Simulation summary

hexagonal Tl (thallium metal) (P6_3/mmc); SCAN; V/N 29.6 A^3/atom; vs experimental value: volume = 28.04 Å³/atom (5 K, diffraction)
rhombohedral Nb2Ta2Ti3N7 (R3m), at 3 GPa; PET-OMAD-S (machine-learned potential); V/N 9.9 A^3/atom
orthorhombic TaLa3O7 (Cmmm), (001) plane strained biaxially by -0.5%; MACE-MPA-0 (machine-learned potential); V/N 15.4 A^3/atom
rhombohedral ScYB2O6 (R-3), (0001) plane strained biaxially by +2%; PET-OMat-S (machine-learned potential); V/N 11.3 A^3/atom
monoclinic HfCdSi2O7 (C2); PET-OMat-S (machine-learned potential); V/N 12.6 A^3/atom
β-magnesium dichloride, (0001) plane strained biaxially by +1.5%; DFT (LDA); V/N 21.1 A^3/atom; vs experimental value: unstrained MgCl2 (P-3m1): volume = 22.68 Å³/atom (diffraction)
monoclinic TiAl (titanium aluminide) (P2/m); DFT-PBEsol; V/N 15.9 A^3/atom
hcp platinum; GFN1-xTB (tight binding) (remark: doubtful: it relaxed to a cell whose proportions differ from the given one's by over 8%); V/N 17.6 A^3/atom; vs experimental value: Pt (Fm-3m): volume = 15.09 Å³/atom (diffraction)
GaAs (gallium(III) arsenide), (001) plane strained biaxially by +3%; GFN1-xTB (tight binding); V/N 24.7 A^3/atom; vs experimental value: unstrained GaAs (F-43m): volume = 22.59 Å³/atom (diffraction)
Pb3ZrTi2O9 (Pmm2), +0.75% uniaxial strain along [100]; DFT (LDA); V/N 12.9 A^3/atom
K2TaNbO6 (R3m); PET-OMat-S (machine-learned potential); V/N 13.4 A^3/atom
orthorhombic NbTaO5 (Pmn2_1), (001) plane strained biaxially by +1.5%; DFT-PBEsol; V/N 14.1 A^3/atom
orthorhombic Sn2In3 (Fmmm), (001) plane strained biaxially by +2.4%; DFT-PBEsol; V/N 26.2 A^3/atom
rhombohedral InScO3 (R3c); PET-OMAD-S (machine-learned potential); V/N 12.2 A^3/atom
trigonal Pb3GeSn2 (P3m1), at 4 GPa; PET-OMat-S (machine-learned potential); V/N 34.1 A^3/atom
orthorhombic Pt2Fe3Re3 (Amm2), -4.5% uniaxial strain parallel to [001]; PET-OMat-S (machine-learned potential); V/N 13.4 A^3/atom
monoclinic Co2SbAsS2 (P2_1), (001) plane strained biaxially by +1.6%; PET-MAD-S 1.6 (machine-learned potential); V/N 15.9 A^3/atom
SnSiO4 (P2); rigid-ion Morse (force field); V/N 14.8 A^3/atom
hexagonal SnTe2 (tin ditelluride) (P6_3mc); PBEsol+D3(BJ); V/N 28.7 A^3/atom
LuAu3Al7 (R-3c); DFT-PBE; V/N 18.0 A^3/atom; vs experimental value: volume = 17.52 Å³/atom (diffraction)
tetragonal MnCuSb (I-4m2), +2% uniaxial strain parallel to [110]; DFT-PBE; V/N 18.9 A^3/atom
cubic GaMn3 (Fm-3m), +1.5% uniaxial strain parallel to [110]; MACE-MPA-0 (machine-learned potential); V/N 12.5 A^3/atom
monoclinic Al7Co (P2/m), (001) plane strained biaxially by +3%; PET-OMAD-S (machine-learned potential); V/N 15.2 A^3/atom
GeSi2O6 (C222); DFT-PBEsol; V/N 14.9 A^3/atom
orthorhombic Hf2Al3C2N3 (Imm2); DFT-PBE; V/N 10.5 A^3/atom
hexagonal MoW3Te8 (P-6m2), -2.4% uniaxial strain parallel to [11-20]; rev-vdW-DF2; V/N 25.1 A^3/atom
trigonal Hf3SnO8 (P3m1), (0001) plane strained biaxially by -0.8%; SevenNet-0 (machine-learned potential); V/N 30.1 A^3/atom
cubic WTi (Pm-3m), -2.4% uniaxial strain parallel to [111]; EAM (force field); V/N 16.4 A^3/atom
rhombohedral ZnCd5S6 (R3), (0001) plane strained biaxially by -1%; MACE-MPA-0 (machine-learned potential); V/N 24.8 A^3/atom
tetragonal WHfO5 (I4mm); PET-MAD-S 1.6 (machine-learned potential); V/N 19.1 A^3/atom
triclinic HFeO2 (P-1), at 6 GPa; DFT (LDA); V/N 8.0 A^3/atom; vs experimental value: HFeO2 (Cmc21) at ambient pressure: volume = 9.32 Å³/atom (diffraction)
rhombohedral Zr3O (R-3c); DFT-PBE; V/N 18.1 A^3/atom; vs experimental value: volume = 17.83 Å³/atom (diffraction)